Computed values

Calculations on BiCaFSe₂ (P4/nmm, no. 129) with HSE06+D3 yield a computed least direct gap of 0.88 eV, a computed band gap with spin-orbit coupling of 0.31 eV, a density of 6.24 g/cm³ and an energy above competing phases of 53 meV/atom. With HSE06, we obtain for Ag₂BaTe₂ (Pnma, no. 62) a computed least direct gap of 1.46 eV and a computed band gap with spin-orbit coupling of 1.29 eV. Calculations on CaLa2PtO6 (P21/c) with HSE06 yield a computed least direct gap of 4.12 eV. Calculations on thorium(IV) silicate (ThSiO₄) (P2₁/c, no. 14) with HSE06 yield a computed least direct gap of 7.08 eV, a density of 7.25 g/cm³ and an energy above competing phases of 28 meV/atom. As measured, it has a density of 7.1 g/cm³ (huttonite (monazite group), natural mineral). Calculations on AlAsSeZn (R3m, no. 160) with HSE06+D3 yield a computed least direct gap of 2.56 eV, a density of 4.62 g/cm³ and an energy above competing phases of 4 meV/atom. Calculations on wurtsalt N₂ZnZr with HSE06 yield a computed least direct gap of 3.94 eV. Calculations on indium monoiodide (InI) (Cmcm, no. 63) with HSE06 yield a computed least direct gap of 1.60 eV. Calculations on lithium lanthanum double tungstate (LiLaW₂O₈) (P1̄, no. 2) with HSE06 yield a computed least direct gap of 5.26 eV, a density of 6.60 g/cm³ and an energy above competing phases of 1 meV/atom. Calculations on YInN2 (Pna21) with HSE06 yield a computed least direct gap of 2.78 eV, a computed band gap with spin-orbit coupling of 2.59 eV, a density of 5.80 g/cm³ and an energy above competing phases of 152 meV/atom. With HSE06, we obtain for β-B₄Dy₂O₉ (remark: 4f levels left out) a computed least direct gap of 7.60 eV and a computed band gap with spin-orbit coupling of 7.50 eV. With HSE06, we obtain for Sb2TeS2 (R3m) a computed least direct gap of 0.93 eV. Calculations on Mg2HgSe3 (Cc) with HSE06 yield a computed least direct gap of 2.20 eV and a computed band gap with spin-orbit coupling of 2.09 eV. With HSE06, we obtain for lithium metagermanate (Li₂GeO₃) (Cmc2₁, no. 36) a computed least direct gap of 5.72 eV and a computed band gap with spin-orbit coupling of 5.67 eV. In experiments on it, the optical gap is 6.0 eV. Calculations on K₂O₄TiZn (Pca2₁, no. 29) with HSE06 yield a computed least direct gap of 5.49 eV. With r2SCAN+rVV10, we obtain for As₄CdGa₂Sn (I4̄2m, no. 121) a computed least direct gap of 0.27 eV. Calculations on disilver selenide (Ag₂Se) (Pnma, no. 62) with HSE06 yield a computed least direct gap of 0.33 eV and a computed band gap with spin-orbit coupling of 0.18 eV. Experimentally, Ag2Se (β, orthorhombic, P212121) has a band gap of 0.15 eV (bulk).